{"formula": "orthorhombic germanium selenide", "xc": "HSE06+D3", "remark": "D3 may have made this false; of the electrons alone, at long wavelengths", "refractive index n": 3.59, "birefringence": 0.163, "experiment": "refractive index = 4.25 (at 589 nm)"}
{"formula": "BiMg2VO6", "sg": "Pnma", "xc": "PBE+D3", "remark": "of the electrons alone, at long wavelengths", "refractive index n": 2.01, "birefringence": 0.157}
{"formula": "Ca2MgSi2O7", "sg": "P-421m", "xc": "DFT-HSE06", "remark": "of the electrons alone, at long wavelengths", "refractive index n": 1.63, "birefringence": 0.00885, "experiment": "refractive index = 1.65 (akermanite, at 589 nm, single value), size of the birefringence = 0.008 (åkermanite)"}
{"formula": "sodium sulfate-V", "xc": "DFT-HSE06", "remark": "of the electrons alone, at long wavelengths", "refractive index n": 1.46, "birefringence": 0.0147, "experiment": "refractive index = 1.485 (at 589 nm), size of the birefringence = 0.015 (thenardite, single crystal, at 589 nm)"}
{"formula": "monoclinic BaCuB2O5", "sg": "C2, No. 5", "xc": "DFT-PBE", "remark": "of the electrons alone, at long wavelengths", "refractive index n": 1.99, "birefringence": 0.537}
{"formula": "KTP-type potassium titanyl arsenate", "xc": "revPBE", "remark": "of the electrons alone, at long wavelengths", "refractive index n": 1.90, "birefringence": 0.0881, "experiment": "size of the birefringence = 0.0863 (at 1064 nm)"}
{"formula": "defect stannite HgIn2Te4", "xc": "DFT-r2SCAN", "remark": "of the electrons alone, at long wavelengths", "refractive index n": 3.09, "birefringence": 0.0225}
{"formula": "cubic lithium hydride", "sg": "Fm-3m, No. 225", "xc": "DFT-HSE06", "remark": "of the electrons alone, at long wavelengths", "refractive index n": 2.00, "birefringence": 0.000, "experiment": "refractive index = 1.9847 (at 589.2 nm, 298 K, prism refraction)"}
{"formula": "monoclinic Ca3ZrSi2O9", "sg": "P2_1/c, No. 14", "xc": "r2SCAN+D3", "remark": "of the electrons alone, at long wavelengths", "refractive index n": 1.77, "birefringence": 0.0264, "experiment": "refractive index = 1.652 (baghdadite, at 589 nm, least principal value)"}
{"formula": "rock-salt NaBr", "sg": "Fm-3m", "xc": "PBE+D3", "remark": "of the electrons alone, at long wavelengths", "refractive index n": 1.71, "birefringence": 0.000, "experiment": "refractive index = 1.6412 (B1, at 589 nm)"}
{"formula": "monoclinic Ba3Sr2Ti5O15", "sg": "C2/m, No. 12", "xc": "HSE06+D3", "remark": "of the electrons alone, at long wavelengths", "refractive index n": 2.30, "birefringence": 0.00300, "experiment": "Ba0.6Sr0.4TiO3 (alloy, Pm-3m): refractive index = 2.2 (film, at 790 nm)"}
{"formula": "rock-salt barium sulfide", "xc": "PBE+D3", "remark": "of the electrons alone, at long wavelengths", "refractive index n": 2.20, "birefringence": 0.000, "experiment": "refractive index = 2.16 (at 590 nm)"}